r²SCAN run on Al2As3In4Sb3 in P3m1, trigonal, at the lattice parameters of In4Ga2As3Sb3 (remark: without LO-TO splitting) finished: highest optical phonon frequency at Γ = 344 cm⁻¹
WC run on VRuNiAu in Pmmm, on the lattice of VRuPtAu (remark: doubtful) finished: magnetic moment = 0.09 Bohr magnetons per atom
r²SCAN run on Ba6SSeTe4 in C2/m, monoclinic finished: E_form = -2.20 eV/atom
MACE-MPA-0 (machine-learned potential) run on CoTa2 in I4/mcm, tetragonal finished: cell volume per atom = 15.6 Å³/atom [measured: volume = 15.49 Å³/atom (diffraction)]
PBEsol+D3 run on mercurous chloride in I4/mmm, tetragonal finished: calculated lowest direct band-gap energy E_dir = 3.198 eV
SOGGA run on NbO6SnSr2 in I4/m, tetragonal finished: calculated energy band gap = 0.00 eV
r²SCAN run on strontium pyrotantalate in Cmcm, orthorhombic, at 20 GPa finished: maximum distance from O to its first-shell neighbors = 2.100 Å, ΔV/V = -12.98 %
HSE06+D3 run on Li2HfCl6 in P-31m, on the lattice of Li2HfBr6 (remark: without LO-TO splitting) finished: highest optical phonon frequency at Γ = 322 cm⁻¹
PBEsol run on AsLu3S2 in P-3m1, trigonal finished: lowest zone-centre optic mode frequency (negative when imaginary) = 84.62 cm⁻¹, ρ_ab (phonon-limited, 300 K) = 21.91 μΩ-cm, c-axis resistivity due to electron-phonon scattering at 300 K = 25.09 μΩ-cm, λ = 0.471, electron mean free path (EMFP) at 300 K = 6.622 nm
r²SCAN run on hafnium monoxide in P-62m, hexagonal finished: density of states within about 0.2 eV of the Fermi energy = 0.023 states/eV per atom
PET-OMat-S+D3(BJ) (machine-learned potential) run on calcium peroxide in Pna21, orthorhombic, -1% (001) biaxial strain finished: cell volume per atom = 12.4 Å³/atom
EAM (force field) run on PtNi5 in Cmmm, on the lattice of CoNi5 finished: lowest zone-centre optic mode frequency (negative when imaginary) = 137.8 cm⁻¹
PBEsol+DMFT run on Co5PtNi2 in I4/mmm finished: largest long-lived d-shell local moment in the paramagnetic state = 1.361 Bohr magnetons, largest instantaneous d-shell moment m_inst = 1.805 Bohr magnetons, mass enhancement factor = 3.120
r2SCAN+D3(BJ) run on BiF4Se4Y3 in P3m1, trigonal finished: conduction-band effective mass = 0.39 m0
LDA run on zinc diphosphide in I4122, tetragonal finished: calculated energy band gap = 0.84 eV [measured: ZnP2 (P41212): band gap = 2.21 eV (optical spectra)]
HSE06 run on WH in P63/mmc, -4.5% biaxial strain in the (0001) plane finished: lowest zone-centre optic mode frequency (negative when imaginary) = 154.9 cm⁻¹